C8H5N5 (P-1): theory against experiment

Volume
- lab: 11.91 Å³/atom (293 K, diffraction)
- calculated, r2SCAN+rVV10: 11.07 Å³/atom